Computed values

r2SCAN+rVV10 gives Ti2O3(C2O4) (P2/m) a theoretical band-gap energy of 2.4 eV.
r2SCAN predicts that Rb₂Na₂Li₂Te₅ (Imm2) has a theoretical band-gap energy of 0.5 eV.
r2SCAN predicts that Cs₂Mo₂O₇ (P2₁/c) has a theoretical band-gap energy of 3.6 eV.
r2SCAN+rVV10 gives BaSrNH (R3̄m) a theoretical band-gap energy of 1.5 eV.
r2SCAN gives Rb₃TeO₄F (P4̄3m) a theoretical band-gap energy of 3.7 eV.
DD-r2SCANH with spin-orbit coupling gives Cs₂AgSnCl₅ (Ima2) a theoretical band-gap energy of 4.6 eV.
HSE06 predicts that elpasolite Rb₂NaGaF₆ has a theoretical band-gap energy of 8.7 eV.
r2SCAN+rVV10 gives RbB₂F₇ (Cm) a theoretical band-gap energy of 8.8 eV.
HSE06 predicts that SnI₂ (Pnma) has a theoretical band-gap energy of 2.2 eV. In the lab, SnI2 (C2/m) shows a band gap of 2.4 eV.
r2SCAN predicts that WPdAu (Pnma) has a theoretical band-gap energy of 0.0 eV.
an optimally tuned hybrid with spin-orbit coupling gives beta-Mg3As2 (P-3m1) a theoretical band-gap energy of 1.7 eV. In the lab, Mg3As2 (cubic, Ia-3) shows a band gap of 2.6 eV.
DD-RSH-CAM with spin-orbit coupling predicts that Na₃Ga₃S₄ (C2/m) has a theoretical band-gap energy of 2.5 eV.
HSE06 predicts that Cs₂AgPdCl₅ (P4/mmm) has a theoretical band-gap energy of 1.7 eV.
HSE06 gives WMoTe3Se (Pm) a theoretical band-gap energy of 1.1 eV.
r2SCAN gives TaW₂H₈ (P4/mmm) a theoretical band-gap energy of 0.0 eV.
PBEsol predicts that ScNiAs (F4̄3m) has a theoretical band-gap energy of 0.5 eV.
HSE06 predicts that KLiBeF4 (P63) has a theoretical band-gap energy of 9.3 eV.
r2SCAN+rVV10 predicts that Pt2ZrSe6 (P-31m) has a theoretical band-gap energy of 0.9 eV.
r2SCAN+rVV10 gives vacancy-ordered double perovskite K₂TiCl₆ (Fm3̄m) a theoretical band-gap energy of 2.3 eV.
optB86b-vdW predicts that LuThO₃I (P4/nmm) has a theoretical band-gap energy of 3.2 eV.
HSE06 gives BiOCl (Pnma) a theoretical band-gap energy of 4.1 eV. When BiOCl (P4/nmm) is measured, the band gap is 3.3 eV.
HSE06 gives Tl₃V₅O₁₄ (P31m) a theoretical band-gap energy of 3.2 eV.
DD-RSH-CAM with spin-orbit coupling gives α-SnSe a theoretical band-gap energy of 0.9 eV. Experimentally, it has a band gap of 0.94 eV (orthorhombic Pnma layered, powder, 300 K, diffuse reflectance).
PBE0 predicts that RbNaMg2F6 (P4mm) has a theoretical band-gap energy of 9.6 eV.